First-principles data

When BaNd$_2$In$_2$O$_7$ (space group P4$_2$/mnm) is calculated with r2SCAN, the cell volume per atom is 14.9 A^3/atom.
When Sr$_3$La (space group P6$_3$/mmc) is calculated with r2SCAN, the ΔE$_f$ is 0.10 eV/atom.
When In$_3$PO$_4$ (space group P6$_3$) is calculated with HSE06, the calculated band-gap energy is 1.18 eV.
When C$_{10}$H$_6$Br$_4$Cl$_2$HgN$_2$ (space group P$\bar{4}$b2) is calculated with r²SCAN+rVV10, the average electron effective mass is 2.20 m₀.
When Cu3Au-type HfIr$_3$ is calculated with r2SCAN, the bulk modulus B is 301 GPa. In experiments on it, the bulk modulus is 297.9 GPa (sound velocity).
When Zr$_3$CuC (space group Cmcm) is calculated with r2SCAN, the ΔE$_f$ is -0.52 eV/atom.
We ran r²SCAN+rVV10 on the 121Sb Mössbauer parameters of cubic CsK$_2$Sb and found that its Sb isomer shift relative to InSb is 1.16 mm/s and its quadrupole coupling eQV_zz at the Sb site is 0.00 mm/s.
When Rb$_2$BaZn$_2$S$_4$ (space group C2/m) is calculated with r²SCAN+rVV10, the Bader partial charge averaged over Rb sites is 0.82 e, the Bader partial charge averaged over Ba sites is 1.45 e, the Bader partial charge averaged over Zn sites is 0.88 e and the Bader partial charge averaged over S sites is -1.21 e.
We ran r²SCAN+U+rVV10 on Tl$_2$MnBr$_3$F (space group Immm) and found that its Mn spin moment magnitude (with SOC) is 4.09 μ_B.
When Ca$_3$Ga$_2$As$_4$ (space group C2/c) is calculated with r²SCAN shifted to the HSE06 gap, the calculated absorption onset energy minus bandgap is 0.73 eV, the direct absorption onset at α = 10 μm⁻¹ is 2.43 eV, the α$_{direct}$ at λ = 589 nm is 1.9 per μm and the maximum theoretical PV efficiency for a 0.5-micrometer-thick absorber (direct absorption only) is 17.4 %.
When ordered Mg$_{0.75}$Zn$_{0.25}$O (space group Pmmm) is calculated with r²SCAN + SOC, the valence-band spin splitting Δ$_v$ is 0.00 meV, the k-linear spin-splitting coefficient of the valence band is 0.00 eV Å, the energy separation of the spin-split conduction bands is 0.00 meV and the linear spin-splitting coefficient of the conduction band is 0.00 eV Å.
We ran r2SCAN on Y4AgAl (space group P4/mmm) and found that its density of electronic states at ε$_F$ is 0.63 per eV per atom.
When BaCaGe$_3$ (space group Cmcm) is calculated with r2SCAN, the nearest-neighbour spacing d(Ge–Ge) is 2.48 Å, the shortest Ca–Ge bond length is 3.08 Å and the shortest Ba–Ge bond length is 3.47 Å.
We ran r²SCAN+U shifted to the HSE06 gap on LiTl$_2$CoF$_6$ (space group Immm) and found that its α$_{direct}$ at λ = 589 nm is 0.16 per μm and its maximum theoretical PV efficiency for a 0.5-micrometer-thick absorber (direct absorption only) is 17.5 %.
When Ca$_2$GdO$_3$ (space group P$\bar{3}$m1) is calculated with r2SCAN, the magnetic moment per atom is 0.00 μ_B/atom.
When RbIrSbO$_6$ (space group P312) is calculated with r2SCAN, the average electron effective mass is 2.10 m₀.